DFT-PBE predicts that YIn2GaN4 (space group I4/mmm) (on the lattice of YSc2GaN4) has an average distance from each atom to its closest neighbor of 2.171 Å and an avg. NN distance at the In site (6 neighbors) of 2.300 Å.
DFT-PBEsol predicts that MgSnAs2 (space group R3m) (-0.75% uniaxial strain along [11-20]) has an energy relative to the unstrained structure of 0.250 meV atom⁻¹ and a uniaxial stress (tension positive) of -0.392 GPa.
DFT-r2SCAN gives SrCoGeO4 (space group Pnma, no. 62) a net magnetization of 0.00 μB per atom.
DFT (LDA) gives Hg2HfSe4 (space group I-4, no. 82) (remark: doubtful) an electron effective mass m* of 0.52 m0.
PBE0@PBE gives ZrGeSiN4 (space group Cm, no. 8) (remark: doubtful: the step to a band edge, which was taken from another method's bands, may not hold here) a calculated Eg^dir of 2.137 eV.
SevenNet-l3i5+D3(BJ) (machine-learned potential) gives AlB2N3 (space group P6_3/mmc, no. 194) (at 6 GPa) a lowest q = 0 optical phonon frequency ν_opt (minus sign if imaginary) of -441.7 cm⁻¹.
DFT-PBEsol gives LaNiZn2 (space group Cmmm, no. 65) (+3.6% uniaxial strain along [010], other dimensions held) a mean density of states in a window of roughly ±0.2 eV centred on EF of 0.650 states/eV per atom and a uniaxial stress (tension positive) of 4.287 GPa.
DFT-r2SCAN gives Cs2CdPbBr6 (space group P4/mmm, no. 123) (-1.5% biaxial strain in the (100) plane) an energy relative to the unstrained structure of 3.529 meV atom⁻¹ and a mean in-plane stress σ∥ (positive = tensile) of -0.951 GPa.
HSE03 predicts that a 2D slab of SnBiGaSe4 (on the lattice of SnBiSbSe4) (remark: doubtful) has a VBM depth below vacuum of 5.73 eV.
RPBE gives SiSe2 (space group I-42d) (on the lattice of GeSe2) (remark: doubtful) an electron effective mass m* of 0.78 m0.
rigid-ion Morse (force field) predicts that hexagonal BaTiO3 (space group P63/mmc) (remark: without LO-TO splitting) has a top zone-centre optical mode of 821 cm⁻¹. As measured, BaTiO3 (P4mm) has a highest zone-centre phonon of 515 cm⁻¹ (single crystal, Raman).
GFN1-xTB (tight binding) gives zinc-blende AlAs (space group F-43m) (at 1 GPa) a cell volume per atom of 21.4 Å³/atom. As measured, AlAs (F-43m) at ambient pressure has a volume of 22.67 Å³/atom (diffraction).
DFT-r2SCAN predicts that Mo3P (space group I-42m, no. 121) has a mean density of states in a window of roughly ±0.4 eV centred on EF of 0.663 states/eV per atom.
DFT-PBE predicts that Sn2GeSi (space group P3m1) has a K0 of 50 GPa.
DFT-r2SCAN predicts that Li2TaNbO6 (space group P4/mmm, no. 123) has a lowest q = 0 optical phonon frequency ν_opt (minus sign if imaginary) of -238.1 cm⁻¹.
DFT-PBEsol predicts that HfTa2Nb2C5 (space group Cm, no. 8) (+1.6% biaxial strain in the (001) plane, other dimensions held) has a calculated energy band gap of 0.00 eV.
DFT-r2SCAN gives Zn2CrMn2O8 (space group Pmn2_1, no. 31) a largest local spin magnetic moment μ_spin of 2.930 μ_B.
AM05 predicts that Mg3ZnSe4 (space group P-43m, no. 215) has a second-order elastic constant C44 of 25.71 GPa, a Poisson's ratio (Voigt–Reuss–Hill average) of 0.340, a speed of sound (longitudinal, polycrystalline) of 4.539 km s⁻¹, an isotropic aggregate VS of 2.237 km s⁻¹ and a Debye temperature ΘD from the average sound velocity of 253.2 K.
DFT-PBEsol gives Hf2NbVN4 (space group C2/m) (+0.8% uniaxial strain along [010]) a d_max from N to its first coordination shell of 2.243 Å and a mean strain normal to the load axis of -0.224 %.
DFT (LDA) gives GeSi4C4Sn (space group P3m1, no. 156) (remark: doubtful: it includes the strain energy of another functional's geometry) a formation enthalpy of 0.29 eV per atom.
DFT-PBE predicts that La2InAl2Sb (space group Imm2, no. 44) (-2% biaxial strain in the (001) plane) has a cell volume per atom of 26.6 Å³/atom.
DFT-PBEsol gives HfZrSe4 (space group R-3m, no. 166) a density of states at the Fermi level of 0.331 states/eV per atom.
MACE-MPA-0 (machine-learned potential) gives ErBi2O4Cl (space group P4/mmm, no. 123) a K0 of 69 GPa.
PET-MAD-S 1.6 (machine-learned potential) gives CsTlI2 (space group P-3m1, no. 164) a Hill shear modulus of 4.90 GPa, a modulus of elasticity (Hill average) of 12.98 GPa, a second-order elastic constant C11 of 14.98 GPa, a second-order elastic constant C12 of 10.16 GPa, a second-order elastic constant C13 of 10.14 GPa and a second-order elastic constant C33 of 20.59 GPa.
PET-MAD-S 1.6 (machine-learned potential) gives LuGaAl2S6 (space group R3, no. 146) a cell volume per atom of 19.1 Å³/atom.
DFT-PBEsol gives a 2D slab of In3GaSe3S (-1.5% biaxial strain in its plane) (remark: doubtful) an E_vac − E_CBM of 4.28 eV.
PET-OMAD-S (machine-learned potential) gives Ga2Al3Sb4As (space group R3m) a cell volume per atom of 27.6 Å³/atom.
rev-vdW-DF2 predicts that TiTaSiGe (space group Pmmm, no. 47) has a cell volume per atom of 15.9 Å³/atom.
PBE+U gives K2Na6Mn5O10 (space group Cm, no. 8) a unit-cell parameter a of 9.651 Å, a unit cell dimension b of 14.05 Å, a cell length c of 5.871 Å and an angle β between the conventional lattice vectors a and c of 114.3 °.
EAM (force field) predicts that FeCo2Ni (space group P4mm, no. 99) has a lowest q = 0 optical phonon frequency ν_opt (minus sign if imaginary) of 148.1 cm⁻¹.
DFT-PBE predicts that SnSe (space group Cmcm) (on the lattice of PbSe) has a calculated energy band gap of 0.36 eV. Experimentally, unstrained SnSe (phase not stated) has a band gap of 0.9 eV (indirect, bulk).
DFT-PBE gives InCu3O2 (space group P2, no. 3) (+1.2% uniaxial strain along [100]) an energy relative to the unstrained structure of 0.066 meV atom⁻¹ and a uniaxial stress (tension positive) of 0.184 GPa.